First-principles data

| crystal | space group | case | theory | remark | calculated band gap [eV] | lab value |
|---|---|---|---|---|---|---|
| half-Heusler ScPdSb | - | - | r²SCAN | - | 0.34 | band gap = 0.23 eV |
| In7NAs6 | R3m | lattice fixed to that of In7NP6 | HSE06 | - | 0.00 | - |
| Ni2GeO4 | Fd-3m | at 12 GPa | MS-B86bl | - | 1.79 | - |
| Ca2MnN2 | C2/m | - | PBEsol | not the ground state | 0.00 | - |
| Pd2PtAu | P4/mmm | - | HSE06 | - | 0.00 | - |
| La3Y3Li3Mg2Al | Imm2 | lattice fixed to that of La3Y3Zn3Mg2Al | HSE06 | - | 0.00 | - |
| HfZrN2Se | C2/m | - | r2SCAN+D3(BJ)+SOC | - | 0.76 | - |
| LiHfPtTl | F-43m | - | evGW@r2SCAN | - | 1.38 | - |
| Ni6Zn2C | Fm-3m | - | HSEsol | - | 0.00 | - |
| Ba2PtAu | Amm2 | - | HSE12s | - | 0.00 | - |
| Cs3OI | Pm-3m | - | r2SCAN+D4 | - | 0.92 | - |
| BaCaNi | P21/m | uniaxial strain ∥ [100]: +2%, transverse dimensions constant | HSE06 | - | 0.00 | - |
| barium yttrium oxide | Fd-3m | - | DD-PBE0 | - | 5.76 | - |
| SrCaZnTe3 | Cmcm | - | HSE06 | - | 2.32 | - |
| WCo | Pmma | +1.5% biaxial strain in the (001) plane, other dimensions held | r²SCAN | - | 0.00 | - |
| calcium monophosphide | P-62m | - | LDA | - | 0.24 | - |
| Ba2HgO2Cl2 | C2/m | - | M05 | - | 6.20 | - |
| Hf3VAl2C2 | P3m1 | - | HSE06 | - | 0.00 | - |
| CdInGaSe2Te2 | C2 | - | HSE06 | - | 1.77 | - |
| BiIn3Se6 | Pm | - | HSE06+D3(BJ) | - | 0.76 | - |
| InAl3N4 | P3m1 | - | evGW0@PBEsol | - | 2.80 | - |
| RuSi2 | I4/mcm | lattice fixed to that of CoSi2 | HSE06 | - | 0.00 | - |
| CsTaOCl4 | C2 | - | TASK | - | 4.07 | - |
| ordered Hf0.5Zr0.5Ni2Al | P-6m2 | - | HSE12s+SOC | - | 0.00 | - |
| vanadium monosulfide | Cm | lattice fixed to that of NbS | HSE12s | doubtful | 0.53 | - |
| ordered Ga0.5Al0.5N | R-3m | +1.5% shear deformation between [0001] and [1-100] | PBEsol | - | 2.22 | - |
| SrPtAs2O8 | C2/m | - | QSGW | - | 4.80 | - |
| Al4Ga4P3As4Sb | Pm | - | B3PW91 | - | 1.73 | - |
| K2NaGaI4 | P2/m | - | PBEsol | - | 2.89 | - |
| scandium oxybromide | P4/nmm | - | GW (G0W0@r2SCAN) | - | 6.10 | - |
| In4Sb3P | Cm | +2% uniaxial strain along [001], other dimensions held | PBEsol | - | 0.00 | - |
| ordered Ca3Al1.5Ga0.5As4 | P1 | - | LDA | - | 0.84 | - |